Q: What does r2SCAN+U give for Na2PbNiO4 [Pbcm]?
A: The calculated smallest direct gap is 1.37 eV.

Q: What does r²SCAN give for Cd2AsP [P212121]?
A: The bulk modulus B is 63 GPa.

Q: What does r²SCAN give for the Mo2CrSi2B6P12(001) surface [C2] (no spin)?
A: The vacuum work function is 4.68 eV.

When ZnGa2GeN4 (alloy, P63mc) is measured, the band gap is 3.02 eV.
Task: estimate the r²SCAN result for ZnGa2GeN4 [I-42m].
Answer: calculated smallest direct gap 2.04 eV